First-principles data

Within SevenNet-l3i5 (machine-learned potential), the (110) surface plane of cubic LiMg2Ag (Fm-3m, #225) (t_film = 7.1 Å) is found to have a surface formation energy of 0.54 J m⁻². Within DFT (LDA), the (11-20) surface plane of rhombohedral ordered Sn2.5Ge0.5C2 (R3m, #160) (t_film = 7.5 Å) (remark: doubtful: it includes the strain energy of another functional's geometry) is found to have a surface formation energy of 1.32 J m⁻². tetragonal PtNi4Al5 (P4/mmm, #123) was studied in DFT-PBEsol, where its unit-cell parameter a equals 2.888 angstrom, its c-axis length equals 14.68 angstrom, its crystallographic density Dx equals 7.658 g/cm^3, its mean distance to the closest neighbouring atom equals 2.498 angstrom and its shortest nearest-neighbor distance equals 2.481 angstrom. orthorhombic HfZrTiN3 (Imm2, #44) was studied in DFT-PBEsol, where its atomic volume equals 10.9 Å^3/atom. Within DFT (LDA), a neutral Li vacancy in Li2Y (Fd-3m) (24-atom cell) (remark: doubtful: the average over energy may be far from the value at the Fermi level itself, and can even change the other way) is found to have a density of states N(E) averaged over approximately EF ± 0.4 eV of 0.992 states/eV per atom. Within PET-OMat-S (machine-learned potential), ZrCo6Si6 (P6/mmm) is found to have a G_VRH of 124.2 GPa, a Young's modulus E in the Hill approximation of 309.4 GPa, a stiffness matrix element C11 of 349.5 GPa, a stiffness matrix element C12 of 103.4 GPa, a stiffness matrix element C13 of 110.7 GPa and a stiffness matrix element C33 of 496.4 GPa. Within DFT-PBEsol, the (110) surface of TaRe2 (I4/mmm) (8.9 Å film) is found to have a mean distance to the closest neighbouring atom of 2.619 angstrom, a film thickness measured between the outermost atomic centers of 6.898 angstrom and a shortest nearest-neighbor distance of 2.583 angstrom. orthorhombic PbBr2 (Cmce, #64) was studied in DFT-PBE (remark: doubtful: a label or description may not fit the structure that was computed), where its calculated Eg equals 2.47 eV. In experiments on PbBr2 (Pnma), the band gap is 4.1 eV (8 K, two-photon excitation spectroscopy). The (010) surface of IrMoO5 (Amm2) (3.9 Å film) was studied in PET-MAD-S 1.6 (machine-learned potential), where its surface formation energy equals 0.65 J m⁻². MgHgIn4S8 (F-43m) was studied in DFT (r2SCAN), where its longitudinal wave speed cL in a polycrystal equals 4.670 km s⁻¹, its vt (polycrystal) equals 2.276 km s⁻¹ and its ΘD (elastic) equals 267.8 K. Within DFT-PBE, the (100) surface plane of gamma-MoNi3 (t_film = 8.5 Å) is found to have a surface formation energy of 2.23 J m⁻². Within DFT (r2SCAN), tetragonal SrSnP (P4/nmm, #129) is found to have a density of states N(E) averaged over approximately EF ± 0.2 eV of 0.255 states/eV per atom. Within DFT-PBEsol, the (010) surface plane of monoclinic Ga3AlN3P (Cm, #8) (t_film = 8.3 Å) is found to have an electron affinity χ of 3.89 eV. Al-site Ge (Ge_Al) in trigonal ordered Ga0.75Al0.25N (P3m1, #156) (substituted fraction x = 1/4) was studied in rev-vdW-DF2 (remark: doubtful: it includes the strain energy of another functional's geometry), where its substitution energy equals 4.37 eV. The (11-20) surface plane of trigonal In2GaSb3 (P3m1, #156) (t_film = 9.0 Å) was studied in AM05, where its surface formation energy equals 0.40 J m⁻². Within RPBE, the (110) surface of RuNiSi2 (P4/mmm) (4.1 Å film) is found to have a density of states N(E) averaged over approximately EF ± 0.2 eV of 0.430 states/eV per atom.